formula & symmetry & system & method & remark & result & expt. \\
\hline
triclinic CoPt$_{4}$Cu$_{5}$ & P$\bar{1}$, No. 2 & - & DFT (PBEsol) & without LO-TO splitting & top zone-centre optical mode 239 cm^-1 & - \\
hexagonal Ti$_{3}$Ta$_{3}$GeSi$_{2}$ & P$\bar{6}$2m, No. 189 & - & HISS+SOC & - & calculated electronic band gap 0.00 eV & - \\
trigonal RuRh (10$\bar{1}$0) surface & P$\bar{3}$m1, No. 164 & 9.3 Å film & r²SCAN+SOC & doubtful: it includes the strain energy of another functional's geometry & surface energy γ 2.81 J/m2 & - \\
paramontroseite VO2 & Pnma & - & DFT (PBEsol) & - & cell volume per atom 10.4 Å³/atom & volume 11.21 Å³/atom (diffraction) \\
hexagonal LaNbSi$_{3}$ & P6$_{3}$/mmc, No. 194 & - & r2SCAN meta-GGA & - & D(E) averaged from about 0.4 eV below to about 0.4 eV above E$_{F}$ 0.409 states/eV per atom & - \\
rhombohedral Ba$_{2}$LuBiO$_{6}$ & R$\bar{3}$, No. 148 & - & r2SCAN meta-GGA & - & unit-cell parameter a 6.049 Å; lattice constant c 14.74 Å & - \\
SmTl3 & Pm-3m & - & SevenNet-l3i5 (machine-learned potential) & - & heat of formation -0.29 eV per atom & formation enthalpy -37.91 kcal/mol (AuCu3 type, 298 K, DTA) \\
CuGeAsS & R3m & (11-20) surface, 3.8 Å film & r²SCAN+SOC & - & valence band maximum below the vacuum level 5.41 eV & - \\